compound; symmetry; system; method; remark; highest phonon wavenumber at q = 0 (without LO–TO splitting) [cm^-1]; measured
cubic AlPdNiIn; F-43m; -; GGA-PBEsol; without LO-TO splitting; 233; -
monoclinic LaNbO4; -; +1% biaxial strain in the (010) plane; r²SCAN; without LO-TO splitting; 798; unstrained LaNbO4 (monoclinic fergusonite, C2/c): highest zone-centre phonon 803.4 cm⁻¹ (powder, 300 K, Raman spectroscopy)